{"formula": "rhombohedral Hg2Zn2Se2TeS", "sg": "R3m, No. 160", "case": "(11-20) facet, 10.7 Å film", "xc": "PBE", "calculated band gap [eV]": 0.8}
{"formula": "orthorhombic Zr2TiN3", "sg": "Immm, No. 71", "xc": "LDA", "near-Fermi-level density of states (DOS, window half-width ≈ 0.2 eV) [states/eV per atom]": 0.385}
{"formula": "PtS2", "sg": "Pa-3", "xc": "r2SCAN", "formation enthalpy [eV per atom]": -0.2, "experimental value": "PtS2 (P-3m1): formation enthalpy -108.8 kJ/mol, or -0.3759 eV/atom"}
{"formula": "orthorhombic Nb3AsP2", "sg": "Imm2, No. 44", "case": "Pb-for-As substitution (site 2 of 2), 25% Pb", "xc": "PBE", "near-Fermi-level density of states (DOS, window half-width ≈ 0.4 eV) [states/eV per atom]": 0.361}
{"formula": "2H-MoS2", "sg": "P63/mmc, No. 194", "case": "neutral S-site vacancy, under +1% of biaxial strain in the (0001) plane, 24-atom cell, Mo-rich", "xc": "MACE-MPA-0+D3(BJ) (machine-learned potential)", "E_f [eV]": 1.6}
{"formula": "monoclinic MgZn2CdO4", "sg": "Pm, No. 6", "xc": "r2SCAN", "electron band mass [m0]": 0.22}
{"formula": "orthorhombic ordered Ta0.25Nb0.75O2", "sg": "Cmmm, No. 65", "case": "(010) facet, 3.5 Å film", "xc": "RPBE", "remark": "doubtful: it includes the strain energy of another functional's geometry", "γ_surf [J m⁻²]": 1.1}
{"formula": "rhombohedral CoZnAsBr", "sg": "R3m, No. 160", "xc": "LDA", "formation enthalpy [eV per atom]": -0.1}
{"formula": "HfSiO4", "sg": "Cmmm", "case": "(010) surface, 13.0 Å film", "xc": "LDA", "electron affinity χ [eV]": 6.2}
{"formula": "monoclinic LaScNb2O8", "sg": "Cm, No. 8", "xc": "PBEsol", "calculated band gap [eV]": 2.9}
{"formula": "tetragonal In3P2As", "sg": "I-4m2, No. 119", "case": "(100) facet, 8.5 Å film", "xc": "r2SCAN", "electron affinity χ [eV]": 4.0}
{"formula": "1T-TiSe2", "xc": "PBE+D3(BJ)", "cell parameter a [Å]": 3.481, "unit-cell edge length c [Å]": 5.857, "crystallographic density D_x [g/cm³]": 5.559, "mean nearest-neighbour (NN) spacing [Å]": 2.541, "average spacing between neighboring layers [Å]": 5.857, "experimental value": "a = 3.548, c = 5.988 Å (trigonal C6, 298 K), density 5.26 g/cm³ (hexagonal)"}
{"formula": "rhombohedral GeScSbSe4", "sg": "R3m, No. 160", "xc": "PBE+D3(BJ)", "remark": "doubtful: the gap is so narrow that the bands may be crossed or inverted", "calculated band gap [eV]": 0.0}
{"formula": "GaN", "case": "(110)-oriented slab, about 10 Å thick, with In for the outermost Ga", "xc": "HSE06@PBE", "calculated minimum direct band gap [eV]": 1.158}
{"formula": "fcc Au", "case": "(110) facet, 11.4 Å film", "xc": "LDA", "near-Fermi-level density of states (DOS, window half-width ≈ 0.2 eV) [states/eV per atom]": 0.355}
{"formula": "NaScSi2O6 pyroxene", "case": "(001) facet, 5.1 Å film", "xc": "LDA", "electron affinity χ [eV]": 3.6}
{"formula": "Al2PSb", "sg": "R3m", "case": "neutral Al vacancy (next to 1 P and 3 Sb), 28-atom cell, from the pure elements", "xc": "r2SCAN", "remark": "doubtful: it includes the strain energy of another functional's geometry", "E_f [eV]": 2.5}
{"formula": "cubic LiSc2Pt", "sg": "Fm-3m, No. 225", "xc": "LDA", "average volume per atom [A^3/atom]": 17}
{"formula": "monoclinic SnGeSTe", "sg": "Cm, No. 8", "case": "(010) facet, 8.4 Å film", "xc": "rSCAN", "ionization potential [eV]": 5.0}
{"formula": "beta-Li2SO4", "sg": "P21/c, No. 14", "xc": "HSE06@PBE", "calculated minimum direct band gap [eV]": 8.156}
{"formula": "monoclinic In2Sb2Se3Te3", "sg": "Cm, No. 8", "xc": "PBE+D3(BJ)", "average volume per atom [A^3/atom]": 28}
{"formula": "1T-NbS2", "sg": "P-3m1, No. 164", "case": "N-for-S substitution, under +1% of biaxial strain in the (0001) plane, 1 in 18", "xc": "PBE+D3(BJ)", "cell parameter a [Å]": 3.350, "unit-cell edge length c [Å]": 5.711, "average of the 3 shortest interatomic distances from the doping site [Å]": 2.016, "relative change in volume per atom [%]": 0.082}
{"formula": "monoclinic Sn2Pt2S3Se5", "sg": "Pm, No. 6", "case": "2D sheet, 1 layer", "xc": "HSE06@PBE", "remark": "doubtful", "electron affinity χ [eV]": 4.3}
{"formula": "GaS", "sg": "P63mc", "xc": "MACE-MPA-0+D3(BJ) (machine-learned potential)", "average volume per atom [A^3/atom]": 22, "experimental value": "GaS (P63/mmc): volume 21.57 Å³/atom (diffraction)"}